Simulation summary

According to PET-MAD-S 1.6 (machine-learned potential), rhombohedral Cd₂AsCl in R3m, No. 160 has a volume per atom of 29.3 Å³ per atom. According to PBE0@PBE, a M'-YTaO₄(010) slab in P2/c, No. 13 (16.6 Å thick) has a computed minimum direct band gap of 6.889 eV. As measured, bulk YTaO4 (C2/c) has an optical gap of 5.0 eV (single crystal, absorption edge from Tauc plots of polarized transmittance). According to SevenNet-l3i5 (machine-learned potential), monoclinic HgZn₇Se₈ in Pm, No. 6 has a B_0 of 54 GPa. According to PET-OMAD-S (machine-learned potential), TiNb2TaAl8 in Cm has a G_Hill of 69.61 GPa, an E_Hill of 176.0 GPa, a Γ-point frequency of the computational cell's topmost phonon branch of 391.0 cm^-1 and an excess enthalpy over a mechanical mixture of Cm Ti₃TaAl₈ and Cm Nb₃TaAl₈ of -3.851 meV atom⁻¹. At the LDA level, the (110) surface of SnGe in F-43m (4.3 Å film, hydrogen-capped) shows an electron affinity (EA) of 3.64 eV. According to PBE, orthorhombic CsRbO₂ in Imm2, No. 44 (remark: without LO-TO splitting) has a maximum zone-center phonon frequency (no LO-TO splitting) of 771 cm^-1. According to PBE, an InN(101̄0) slab (6.1 Å thick) (remark: doubtful: it includes the strain energy of another functional's geometry) has a γ_surf of 1.18 J m⁻². According to WC, a rutile MnF₂(001) slab in P4₂/mnm, No. 136 (9.9 Å thick) (remark: not the ground state) has a largest atomic spin magnetic moment of 4.477 μ_B. According to PBEsol, a monoclinic SrSnS₂(010) slab in P2₁/c, No. 14 (11.7 Å thick) has a γ_surf of 0.29 J m⁻². At the PBE level, a monoclinic Cs₆InAs₃(010) slab in P2₁/m, No. 11 (9.7 Å thick) shows an electron affinity (EA) of 1.79 eV. At the PBE level, a substitutional Bi impurity at the Pb site in rhombohedral PbCdTe₂ in R3̄m, No. 166 (site fraction 1/7) shows an a-axis length of 4.492 Å, a lattice parameter c of 21.89 Å, a doped-site bond distance d_avg, averaged over the 6 nearest neighbours of 3.192 Å and a volume change per atom of -0.156 %. At the SevenNet-0 (machine-learned potential) level, a neutral Ba vacancy (site 1 of 2) in tetragonal Ba₃TaTi₂O₉ in P4/mmm, No. 123 (pure-element reservoirs, 30-atom supercell) shows an energy of formation of 3.46 eV. At the vdW-DF-C09 level, rhombohedral MnBi₂Te₄ in R3̄m, No. 166 shows a largest atomic spin magnetic moment of 4.437 μ_B. Experimentally, it has an ordered moment of 4.04 μB (for Mn, 10 K, neutron powder diffraction). At the PBEsol level, a neutral O vacancy in cubic ZnCr₂O₄ in Fd3̄m, No. 227 (28-atom simulation cell) (remark: not the ground state) shows a mean radial displacement of the defect's first coordination shell (positive outward) of -0.119 Å and a largest displacement of a host atom of 0.388 Å. At the PBE+D3(BJ) level, a free-standing 2D crystal of monoclinic Mo₃S₄Se₂ in Cm, No. 8 (2L) (remark: doubtful) shows an ionization energy of 5.75 eV. According to PBE, an orthorhombic Ti₂CuAl(110) slab in Pmmm, No. 47 (7.0 Å thick) has a γ_surf of 1.71 J m⁻². At the PBEsol level, a substitutional Hg impurity at the Al site in tetragonal ZnAl₂O₄ in I4₁/amd, No. 141 (site fraction 1/8) (remark: doubtful) shows a substitution energy E_sub of 9.33 eV. At the LDA (VWN) level, Heusler Co₂ZnGe shows a D(E) averaged from about 0.2 eV below to about 0.2 eV above E_F of 0.671 states/eV per atom and a ⟨v_F⟩ of 2.611 10⁵ m/s. At the PBEsol level, tetragonal InGaTe₂ in I4/mcm, No. 140 shows an a-axis length of 8.252 Å and a lattice parameter c of 6.680 Å. At the optB88-vdW level, a trigonal GeSi₃C₃Sn(112̄0) slab in P3m1, No. 156 (8.4 Å thick) (remark: doubtful: it includes the strain energy of another functional's geometry) shows a γ_surf of 0.89 J m⁻². At the LDA level, monoclinic ZrScAg₃Hg₃ in Pm, No. 6 (remark: doubtful: it includes the strain energy of another functional's geometry) shows an excess enthalpy over a mechanical mixture of P6̄m2 ZrScHg₆ and P6̄m2 ZrScAg₆ of -32.80 meV atom⁻¹. According to SevenNet-0 (machine-learned potential), a monoclinic GaAlO₃(100) slab in C2/m, No. 12 (17.7 Å thick) has a γ_surf of 0.43 J m⁻². At the PBEsol level, the (10-10) surface of ZrTi in P-3m1 (10.5 Å film) shows a γ_surf of 1.88 J m⁻². At the MACE-MPA-0 (machine-learned potential) level, neutral antisite Ni on the Al sublattice in tetragonal RuNiAl₂ in P4/mmm, No. 123 (pure-element reservoirs, 32-atom supercell) shows an energy of formation of 1.77 eV. According to r2SCAN, an orthorhombic TiVGe₂Si₂(110) slab in F222, No. 22 (6.2 Å thick) has a γ_surf of 1.62 J m⁻². According to HSE06, GeBi2Te4 in R3m (remark: doubtful: the step to a band edge, which was taken from another method's bands, may not hold here) has a computed E_gap of 0.41 eV. In experiments on GeBi2Te4 (R-3m), the band gap is 0.23 eV. According to r2SCAN+D3(BJ), a free-standing 2D crystal of 1T-HfS₂ in P3̄m1, No. 164 (2L) has an average nearest-neighbour interatomic distance of 2.536 Å, a distance between the outermost atomic planes of 8.764 Å and an average interlayer spacing of 5.896 Å. According to MACE-MPA-0 (machine-learned potential), orthorhombic BaSrTi₂O₆ in Imm2, No. 44 has a volume per atom of 12.9 Å³ per atom. At the rSCAN level, a substitutional Zn impurity at the Al site in 211 MAX phase V₂AlC (Zn doping level: 25%) shows a D(E) averaged from about 0.4 eV below to about 0.4 eV above E_F of 0.539 states/eV per atom. At the r2SCAN level, a tetragonal Pb₄CdTe₅(110) slab in I4/m, No. 87 (7.1 Å thick) shows an electron affinity (EA) of 3.35 eV. At the TPSS level, tetragonal AlPO₄ in I4̄, No. 82 shows a computed E_gap of 6.16 eV. In the lab, AlPO4 (phase not stated) shows an optical gap of 8.1 eV. At the WC level, a rhombohedral HgZrS₃(112̄0) slab in R3̄c, No. 167 (6.6 Å thick) shows an electron affinity (EA) of 5.24 eV.